Computed values

According to rSCAN, a sheet of Sb4Se3Te3 has an EA of 4.86 eV.

At the PBE level, Heusler LiAg2Sn (space group Fm-3m, cubic) shows a DOS near EF (about ±0.2 eV) of 0.240 states/eV per atom and a mean carrier speed at the Fermi energy of 11.57 10⁵ m/s.

According to LDA, CuPt-ordered Ga2AsSb (space group R3m) (-1.5% uniaxial strain along [0001]) (remark: doubtful) has a DOS near EF (about ±0.2 eV) of 0.032 states/eV per atom.

According to PBE+U, Ca3VRhO6 (space group R-3c, rhombohedral) has an E_f of -2.64 eV/atom.

At the PBEsol level, Fe3CoNi8 (space group P2/m) shows a net magnetization of 1.22 μB/atom.

According to r²SCAN, TiCo4Ni3Si4 (space group Pm) has a calculated energy band gap of 0.00 eV.

At the SevenNet-l3i5 (machine-learned potential) level, MnFe2Pd4Ni5 (space group Pmm2, orthorhombic) shows an atomic volume of 12.7 Å³/atom.

Experimentally, unstrained Al2O3 (phase not stated) has a band gap of 8.8 eV (approximate). According to B3LYP, Al2O3 (space group R-3, rhombohedral) (shear strain of +4.5% between the [1-100] and [0001] directions) has a calculated energy band gap of 8.06 eV.

According to GFN1-xTB (tight binding), TaSi4C5 (space group P3m1, trigonal) ((0001) plane strained biaxially by -0.75%) has an atomic volume of 11.7 Å³/atom.

According to PBE, ordered Na0.4Li0.6F (space group I4/mmm, tetragonal) ((001) plane strained biaxially by +1.5%) has a directionally averaged hole effective mass (harmonic mean) of 3.706 m_0, a ΔE vs. the undeformed cell of 1.465 meV atom⁻¹ and a mean biaxial stress (tension positive) of 1.432 GPa.

According to MACE-MPA-0 (machine-learned potential), Nb2RuNiSi2 (space group R-3m, rhombohedral) (remark: without LO-TO splitting) has a highest Γ-point phonon frequency of 255 1/cm.

According to PBE, ordered NbW0.5Mo0.5O4 (space group C2/m, monoclinic) ((100) biaxial strain, ε∥ = +2.4%, ε⊥ = 0) has a net magnetization of 0.09 μB/atom.

According to GFN1-xTB (tight binding), ordered Sn0.125Ge0.875 (space group Pmm2, orthorhombic) ((001) plane strained biaxially by +0.8%) has an atomic volume of 25.4 Å³/atom.

In experiments on In0.5Ga0.5N (alloy, wurtzite, P63mc), the band gap is 1.75 eV (film, 295 K, optical absorption). According to WC, InGaN2 (space group R3m) has a calculated energy band gap of 0.15 eV.

At the PBE level, Ir2PtNiSi4 (space group Pm) shows a d_min(Ir–first shell) of 2.388 Å and a distance from iridium to the furthest atom in its first coordination sphere of 2.992 Å.

At the HSE06 level, Na2BiVO6 (space group R3, rhombohedral) shows a calculated energy band gap of 1.93 eV.

According to PET-MAD-S 1.6+D3(BJ) (machine-learned potential), ScTaCl8 (space group P2) (+2.25% shear strain between [010] and [100]) has a ΔE vs. the undeformed cell of 0.490 meV atom⁻¹ and a shearing stress of 0.266 GPa.

According to PBEsol, Ti4C3N (space group Pm-3m) (+1.5% uniaxial strain along [001]) has a density ρ of 5.106 g cm⁻³, a mean nearest-neighbor separation of 2.129 Å, a d_min(C–first shell) of 2.129 Å, a distance from carbon to the furthest atom in its first coordination sphere of 2.167 Å and an average lateral strain of -0.266 %.

At the PBE level, ordered SrZr0.25Hf0.75O3 (space group Pmmm, orthorhombic) (at a pressure of 2 GPa) shows a CBM effective mass of 0.49 m_0.

According to MACE-MPA-0 (machine-learned potential), FeAu2Ni (space group P4/mmm, tetragonal) (remark: not the ground state; without LO-TO splitting) has a highest Γ-point phonon frequency of 192 1/cm.

According to r²SCAN, B2 NiMn (space group Pm-3m) (on the lattice of NiAl) has a net magnetization of 2.35 μB/atom.

According to PBEsol, NbC (space group P63/mmc, hexagonal) (at a pressure of 10 GPa) has a DOS near EF (about ±0.2 eV) of 0.527 states/eV per atom.

At the revPBE+D3 level, tetragonal GeO2 ((001) biaxial strain, ε∥ = +2%, ε⊥ = 0) shows a ΔE vs. the undeformed cell of 8.074 meV atom⁻¹ and a mean biaxial stress (tension positive) of 6.301 GPa.

At the LDA level, V2Se5 (space group I4/mmm) (at 3 GPa) shows a calculated energy band gap of 0.00 eV.

At the PET-OMAD-S (machine-learned potential) level, Al7GaP4As4 (space group Pmm2) shows a lowest Γ-point phonon frequency excluding acoustic modes (imaginary reported as negative) of 76.47 1/cm.

At the PET-OMAD-S (machine-learned potential) level, Na4TiP2O9 (space group Cmme, orthorhombic) (-1% [001] uniaxial strain) shows an atomic volume of 13.0 Å³/atom.

At the PBE level, La4CoIn (space group F-43m, cubic) shows a net magnetization of 0.00 μB/atom.

According to PBE, GaAl2P2As (space group Imm2) (+1.5% shear strain between [001] and [100]) has a lowest Γ-point phonon frequency excluding acoustic modes (imaginary reported as negative) of 100.2 1/cm.

At the PBE level, tetragonal SrZrO3 (-3% [110] uniaxial strain) shows a calculated energy band gap of 3.60 eV.

At the r²SCAN level, a sheet of GaS shows an ionization potential (IP) of 6.51 eV.

At the r²SCAN level, W2Cr (space group P-3m1) shows a DOS near EF (about ±0.2 eV) of 0.802 states/eV per atom.

According to PBEsol, NdLa (space group R-3m, rhombohedral) ((0001) plane strained biaxially by +0.75%) has a DOS near EF (about ±0.2 eV) of 7.995 states/eV per atom, a mean carrier speed at the Fermi energy of 0.683 10⁵ m/s, a spin polarization near the Fermi level of 82.57 % and a maximum atom-resolved spin moment of 3.521 μB.